Computed values

MACE-MPA-0 (machine-learned potential) gives cubic HfLi₃NaS₄ in P4̄3m a shear modulus (Hill average) of 14.79 GPa, a Young's modulus (Hill average) of 36.96 GPa, an elastic constant C11 of 51.80 GPa, an elastic constant C12 of 11.05 GPa, an elastic constant C44 of 11.90 GPa and a highest zone-centre vibration of the computed cell of 404.0 cm⁻¹. PET-OMAD-S (machine-learned potential) predicts that zincblende MgTe has a shear modulus (Hill average) of 8.98 GPa, a Young's modulus (Hill average) of 25.08 GPa, an elastic constant C11 of 46.70 GPa, an elastic constant C12 of 37.42 GPa, an elastic constant C44 of 13.94 GPa and a Poisson's ratio (Hill average) of 0.397. PET-OMAD-S (machine-learned potential) gives tetragonal Ga₂Te₃ in I4₁md a formation energy of -0.24 eV/atom. Experiment gives Ga2Te3 (F-43m) a formation enthalpy of -193 kJ/mol (298 K, calorimetry). GW (G0W0@r2SCAN) predicts that rhombohedral Na₃SbTe₃ in R3m has a calculated band gap of 1.42 eV. DFT-HSE06 predicts that rhombohedral IrNaS₂ in R3̄m has a calculated smallest direct gap of 2.300 eV and a hole mass (harmonic mean over directions) of 0.955 m_e. HISS gives trigonal Mo₂Nb₄Ti₃ in P3̄m1 a volume of 17.0 Å³/atom. DFT-PBEsol predicts that Hf3TiRh2 in P4mm has an elastic constant C33 of 214.0 GPa, an elastic constant C44 of 84.25 GPa, a Poisson's ratio (Hill average) of 0.319, a longitudinal speed of sound in a polycrystal of 4.480 km/s, a transverse speed of sound in a polycrystal of 2.312 km/s and an elastic Debye temperature of 297.7 K. PET-OMat-S (machine-learned potential) predicts that BaMg2Cu2 in I4/mmm (-0.75% uniaxial strain along [001]) has a lowest optical phonon at the zone centre (negative if imaginary) of 90.79 cm⁻¹. MS2 predicts that trigonal Ca₃SSe₂ in P3̄m1 has a volume of 25.1 Å³/atom. r2SCAN+D4 gives BeZn3SSe3 in P3m1 a volume of 20.4 Å³/atom. DFT-r2SCAN gives monoclinic Ga₂Ge₃InLa₃Y₃ in C2 a shortest distance from Ge to its first shell of neighbours of 2.635 Å and a longest distance from Ge to its first shell of neighbours of 2.779 Å. HLE16 predicts that tetragonal BiO₄Ta in I4₁/a has a calculated band gap of 3.57 eV. Experiment gives BiO4Ta (P-1) a band gap of 2.77 eV (powder, UV-visible diffuse reflectance). DFT-r2SCAN gives monoclinic Hf₂S₅SeTi in Cm ([100] axis strained uniaxially by +1.5%) a calculated smallest direct gap of 0.720 eV. DFT-HSE06 gives B19 PtTi a density of states within about 0.2 eV of the Fermi level of 0.660 states/eV per atom and a mean Fermi velocity of 4.505 10⁵ m/s. optB88-vdW gives cubic InMgPdRu in F4̄3m a density of states within about 0.2 eV of the Fermi level of 0.459 states/eV per atom and a mean Fermi velocity of 5.149 10⁵ m/s. HSE06+D3(BJ) gives Sn2Se3 in C2/m a volume of 24.5 Å³/atom. DFT-r2SCAN predicts that tetragonal IK₂N₃ in P4/mbm has a volume of 23.6 Å³/atom. DFT-HSE06 gives beta1-AlCu₃ a density of states within about 0.2 eV of the Fermi level of 0.214 states/eV per atom and a mean Fermi velocity of 14.73 10⁵ m/s. DFT-HSE06 gives Sr2RuGa in R3m (at 4.5 GPa) a density of states within about 0.2 eV of the Fermi level of 0.715 states/eV per atom and a mean Fermi velocity of 4.034 10⁵ m/s. DFT-r2SCAN gives tetragonal NiPb₂YZn in I4̄m2 a formation energy of -0.10 eV/atom. DFT-r2SCAN predicts that monoclinic Ba₄Bi₄CdMg in Cm has a hole mass (harmonic mean over directions) of 0.211 m_e, a highest zone-centre vibration of the computed cell of 212.7 cm⁻¹ and an energy of mixing from Ba2MgBi2 and Ba2CdBi2 in the Cmc21 structure of 0.113 meV/atom. DFT-PBEsol gives CeScSi in I4/mmm (-2% biaxial strain in the (001) plane) a strain normal to the (001) plane of 1.156 %. DFT-r2SCAN predicts that orthorhombic AlGa₂NP₂ in Imm2 has a lattice constant a of 3.613 Å, a lattice constant b of 3.671 Å, a lattice constant c of 15.08 Å, a density of 4.023 g/cm³, a mean distance to the nearest neighbour of 2.163 Å and a shortest distance from N to its first shell of neighbours of 1.994 Å. MACE-MPA-0 (machine-learned potential) predicts that TaB2 in I41/amd has an elastic constant C44 of 282.2 GPa, a Poisson's ratio (Hill average) of 0.192, a longitudinal speed of sound in a polycrystal of 7.363 km/s, a transverse speed of sound in a polycrystal of 4.548 km/s and an elastic Debye temperature of 715.2 K. As measured, TaB2 (P6/mmm) has a Debye temperature of 452 K (calorimetric, low temperature, acoustic modes only convention, low-temperature heat capacity).